First-principles data

monoclinic Y2WMoSi2C [Cm, No. 8] | LDA | DOS within ~0.2 eV of EF: 0.275 states/eV per atom
rhombohedral TlSbF6 [R-3, No. 148] | PET-MAD-S 1.6 (machine-learned potential) | atomic volume: 16.2 A^3/atom
monoclinic Cd3SbBr3 [Pm, No. 6] | LDA (remark: doubtful: it includes the strain energy of another functional's geometry) | heat of formation: -0.62 eV atom⁻¹
Fe4PtPd [F-43m], +1% uniaxial strain along [001] | BEEF-vdW | DOS within ~0.2 eV of EF: 0.704 states/eV per atom | spin polarization near EF: -4.77 % | largest on-site spin moment: 2.361 Bohr magnetons
tetragonal VMn2Si [P4/mmm, No. 123], +1.5% biaxial strain in the (001) plane | PBEsol | DOS within ~0.2 eV of EF: 0.796 states/eV per atom | ⟨vF⟩: 2.407 10⁵ m/s | spin polarization near EF: -55.11 % | largest on-site spin moment: 0.567 Bohr magnetons | magnetocrystalline anisotropy energy (positive for an easy axis): 0.000 meV/atom | K_MCA (> 0 for an easy axis): 0.003 MJ/m³
orthorhombic Pb3SeTe2 [Immm, No. 71] | PET-OMAD-S (machine-learned potential) | atomic volume: 31.8 A^3/atom
orthorhombic CdAlF5 [Immm, No. 71] | optB88-vdW | theoretical Eg^dir: 4.828 eV
FeB [Pnma] | vdW-DF-cx | DOS within ~0.2 eV of EF: 0.793 states/eV per atom | spin polarization near EF: -76.30 % | largest on-site spin moment: 1.181 Bohr magnetons; vs observed: ordered moment = 1.1 μB (for Fe, 4 K, magnetisation)
tetragonal V7Cr [I4/mmm, No. 139] | MACE-MPA-0 (machine-learned potential) | atomic volume: 13.0 A^3/atom
monoclinic B4PAsBiSb [Pm, No. 6] | r2SCAN0 | theoretical bandgap energy: 1.63 eV
LaZrNbO6 [P-31c] | PBEsol | heat of formation: -3.24 eV atom⁻¹
Co2Ir4GaAl [P4/mmm] | PBEsol | heat of formation: -0.21 eV atom⁻¹